First-principles data

According to HSE06, Ga2Al2BAs5 (space group Cm) (Cm order with 53% unlike pairs) has an energy relative to the Cm order with 58% unlike pairs of 0.274 meV/atom.
At the HSE12s level, Al2TaZn (space group I4/mmm) shows a bulk modulus of 139 GPa.
At the r²SCAN level, Cu3VSSe3 (space group R3m) shows an energy of formation of -0.6 eV per atom.
Experiment gives unstrained BaIn2O4 (P21/c) a volume of 14.68 Å³/atom (diffraction). According to PBEsol, BaIn2O4 (space group P2_1/m) (ε_biax = -0.8% in the (100) plane) has a volume of 15 Å³ per atom.